Simulation summary

NaBaZrNbO6 in F-43m by hybrid DFT (HSE06) → theoretical bandgap energy 3.81 eV
Ba2ZrHfO6 in P4/mmm by DFT (PBE) → theoretical bandgap energy 3.24 eV
Pb3GeSe4, isolated sheet by HSE06@PBE → theoretical bandgap energy 1.47 eV
WMoS4 in P-6m2, uniaxial ε_[1-100] = +2%, ε⊥ = 0 by GW (G0W0 from PBE) → theoretical bandgap energy 1.30 eV; vs observed: unstrained WMoS4 (alloy, P63/mmc): band gap = 1.4 eV (photoluminescence at ambient conditions)
Sr2CdTeO6 in C2/m by HSE06@PBE → theoretical bandgap energy 3.36 eV; vs observed: Sr2CdTeO6 (P21/c): band gap = 3.8 eV (powder, diffuse reflectance)
HfSnSi2O8 in P2 by mBJ → theoretical bandgap energy 5.28 eV
Zr2N2S in P6_3/mmc by HSE06@PBE → theoretical bandgap energy 1.68 eV; vs observed: Zr2N2S (P63/mmc): optical gap = 2.9 eV (film, nanostructure, 99 nm, ellipsometry)
Ti2CO2 in I-4m2 by hybrid DFT (HSE06) → theoretical bandgap energy 1.80 eV
ScAl3N4 in P3m1, under 16 GPa by hybrid DFT (HSE06) → theoretical bandgap energy 4.34 eV
CuAu-I-type MnNi by DFT (PBE) → theoretical bandgap energy 0.00 eV; vs observed: MnNi (L1_0, P4/mmm): band gap = 0 eV (a metal, no gap)
BiSbGa2Te6 in Pm, -2.25% uniaxial strain along [010] by PBE+D3(BJ) → theoretical bandgap energy 0.00 eV
TiSiC2 in R3m by hybrid DFT (HSE06) → theoretical bandgap energy 2.08 eV
CdZnSnO4 in Pmma, +1.6% biaxial strain parallel to (001) by HSE06@PBE → theoretical bandgap energy 1.95 eV
Cd4Te3Se in P-43m, -3% biaxial strain parallel to (111) by HSE06@PBE → theoretical bandgap energy 1.34 eV
monoclinic Fe3Se4 in C2/m, ferromagnetic order by DFT (PBEsol) → theoretical bandgap energy 0.00 eV; vs observed: Fe3Se4 (C2/m): band gap = 0 eV (metallic, no gap)
Ga3As2Sb in Cm, on the lattice of In3As2Sb by hybrid DFT (HSE06) → theoretical bandgap energy 0.00 eV